Calculated properties

AuSe2NbO7 in Cmcm
functional: r2SCAN+D3(BJ)
formation enthalpy: -1.26 eV per atom

Gd3Zn2Si3 in Cmcm
functional: PBE+U
atomic volume: 20.3 Å^3/atom

Pb2HfTiO6 (lead hafnium titanium oxide) in Pmm2
functional: LAK
remark: doubtful
hole conductivity effective mass (directional harmonic mean): 0.593 mₑ

MgZn5O6 (magnesium zinc oxide) in P31m, -0.75% biaxial strain in the (0001) plane
functional: GGA-PBE
electron effective mass: 0.19 mₑ

Sb2Se3 in Pnma
functional: PBE+D3(BJ)
first-shell Sb bond distance (max.): 3.109 Å

PtTe (platinum telluride) in P4_2/mmc
functional: r²SCAN
formation enthalpy: -0.31 eV per atom

willemite-II trisilicon tetranitride in I-43d
functional: non-SCC DFTB (tight binding)
atomic volume: 9.5 Å^3/atom
lab value: Si3N4 (P63/m): volume = 10.40 Å³/atom (295 K, diffraction)

InP in P63mc, on the lattice of InAs
functional: PBE0
computed band gap: 1.48 eV
lab value: InP (P63mc): band gap = 1.42 eV (nanostructure, 300 K, photoluminescence)

GeSiN2O in P2_1, -0.75% biaxial strain in the (010) plane
functional: r²SCAN
computed band gap: 4.50 eV

Al2SbBi in Pm
functional: GGA-PBEsol
computed band gap: 0.51 eV

TaVP2 (tantalum vanadium phosphide) in P4/mmm
functional: PET-OMat-S (machine-learned potential)
remark: not the ground state
bulk modulus B_0: 167 GPa

intermetallic NbNi2In in P4/mmm
functional: GGA-PBEsol
formation enthalpy: -0.16 eV per atom